Within PET-MAD-S 1.6+D3(BJ) (machine-learned potential), CdSnO2 (space group P21/m, No. 11) is found to have a volume of 16.7 Å³/atom.
Within PET-MAD-S 1.6 (machine-learned potential), MgCdSnGeO6 (space group R3, No. 146) is found to have a volume of 10.9 Å³/atom.
Within DFT (PBEsol), CePd2Ga2 (space group P4/nmm, No. 129) (-1.5% biaxial strain in the (110) plane) is found to have a volume of 18.4 Å³/atom.
In the lab, InN (P63mc) at ambient pressure shows a volume of 15.39 Å³/atom (diffraction). InN (space group F-43m, No. 216) (at 3 GPa) was studied in PET-MAD-S 1.6 (machine-learned potential), where its volume equals 15.3 Å³/atom.
Within MACE-MPA-0 (machine-learned potential), W2MoO9 (space group P-3m1, No. 164) (+2.4% biaxial strain in the (0001) plane) is found to have a volume of 14.6 Å³/atom.
Within PET-OMat-S (machine-learned potential), Hf2TiC3 (space group I4/mmm, No. 139) is found to have a volume of 11.8 Å³/atom.
PtCu2 (space group P-3m1) was studied in revPBE, where its volume equals 13.8 Å³/atom.
Within DFT (PBE), MgSnO2 (space group Ama2, No. 40) is found to have a volume of 15.8 Å³/atom.
Within PBE+rVV10L, ε-Ni3N is found to have a volume of 9.8 Å³/atom.
Ca2BiTaO6 (space group I4/m) (at 4 GPa) was studied in MACE-MPA-0 (machine-learned potential), where its volume equals 14.1 Å³/atom.
Zn4S3Te (space group Cm) (-1% biaxial strain in the (001) plane) was studied in DFT (PBE), where its volume equals 22.3 Å³/atom.
ZrTaSe4 (space group P-3m1, No. 164) was studied in r2SCAN+rVV10, where its volume equals 23.8 Å³/atom.
Within PET-OMat-S (machine-learned potential), Y6AlC2Pb (space group P4/mmm, No. 123) (-1% biaxial strain in the (001) plane) is found to have a volume of 23.1 Å³/atom.
Pd2GeIn (space group C222, No. 21) (at 10 GPa) was studied in PET-MAD-S 1.6 (machine-learned potential), where its volume equals 16.0 Å³/atom.
As measured, CdS (P63mc) has a volume of 25.12 Å³/atom (diffraction). Within r2SCAN meta-GGA, wurtzite CdS is found to have a volume of 25.4 Å³/atom.
Within DFT (PBE), PtAuIn2Ge2 (space group R-3m) (+0.8% uniaxial strain along [11-20]) is found to have a volume of 22.0 Å³/atom.
Within SCAN, SiSn (space group I-4m2, No. 119) is found to have a volume of 21.5 Å³/atom.
Cs2PbSe3 (space group Cmcm) was studied in DFT (PBEsol), where its volume equals 38.5 Å³/atom.
Within DFT-LDA, NbP (space group I41md) (+2% uniaxial strain along [001]) is found to have a volume of 15.7 Å³/atom.
Within DFT (PBEsol), NiIrCu (space group I4mm, No. 107) (at 3 GPa) is found to have a volume of 11.9 Å³/atom.
Experiment gives CuScO2 (P63/mmc) a volume of 12.79 Å³/atom (250 K, diffraction). Within DFT (PBE), CuScO2 (space group P-6m2, No. 187) is found to have a volume of 12.5 Å³/atom.
Co2SiGe (space group P4/mmm) (+1% uniaxial strain along [110]) was studied in DFT (PBEsol), where its volume equals 11.3 Å³/atom.
Within DFT (PBE), HfMoN2 (space group P-3m1, No. 164) is found to have a volume of 11.0 Å³/atom.
Within optB88-vdW, MnCoAlSi (space group F-43m, No. 216) (+1.5% uniaxial strain along [111]) is found to have a volume of 11.3 Å³/atom.
Within PET-OMat-S (machine-learned potential), PdRuSi (space group Amm2, No. 38) is found to have a volume of 14.2 Å³/atom.
In the lab, AlAs (F-43m) shows a volume of 22.67 Å³/atom (diffraction). WZ AlAs was studied in PBE+D3(BJ), where its volume equals 22.8 Å³/atom.
Within SevenNet-0 (machine-learned potential), BaCaNb2O6 (space group Amm2, No. 38) is found to have a volume of 13.9 Å³/atom.
Within PET-OMat-S (machine-learned potential), IrIn (space group Pm-3m, No. 221) (+1% biaxial strain in the (001) plane) is found to have a volume of 17.3 Å³/atom.
Within MACE-MPA-0 (machine-learned potential), PbCdSe2 (space group P4/mmm, No. 123) (at 1.5 GPa) is found to have a volume of 26.1 Å³/atom.
Within CHGNet 0.3.0 (machine-learned potential), TbRhSi3 (space group I4mm, No. 107) is found to have a volume of 17.1 Å³/atom.
Within PBE+U, CuV3O7 (space group R-3, No. 148) is found to have a volume of 11.7 Å³/atom.
CdLaScO4 (space group I4mm) was studied in SevenNet-l3i5+D3(BJ) (machine-learned potential), where its volume equals 14.7 Å³/atom.